DFT results

[GFN1-xTB (tight binding)] Al3PAs2 (C222): G_VRH = 31.58 GPa, E_VRH = 82.14 GPa, highest zone-center phonon frequency of the computed cell = 403.4 cm⁻¹, total energy with respect to the I-4m2-ordered phase = -3.313 meV atom⁻¹
[MACE-MPA-0 (machine-learned potential)] B2TaNbO8 (I-4m2): G_VRH = 135.5 GPa, E_VRH = 341.6 GPa, c11 = 439.5 GPa, c12 = 25.44 GPa, c13 = 178.0 GPa, c33 = 603.6 GPa
[DFT (PBE)] wurtzite gallium monoarsenide (#186): G_VRH = 38.65 GPa, E_VRH = 95.70 GPa, relative energy vs. the sphalerite-type polymorph = 11.69 meV atom⁻¹, Voigt-Reuss-Hill Poisson ratio ν_VRH = 0.238, empirical Vickers hardness estimate = 5.836 GPa, vL (polycrystal) = 4.739 km s⁻¹; vs experiment: GaAs (F-43m): shear modulus 48.7 GPa, Young's modulus 118 GPa, Knoop hardness 7.5 GPa, longitudinal speed of sound 5.24 km/s; GaAs (sphalerite, F-43m): Poisson's ratio 0.29
[MACE-MPA-0 (machine-learned potential)] InGa3Sb4 (#160): G_VRH = 22.83 GPa, E_VRH = 58.82 GPa, c11 = 82.50 GPa, c12 = 30.15 GPa, c13 = 25.20 GPa, c33 = 90.75 GPa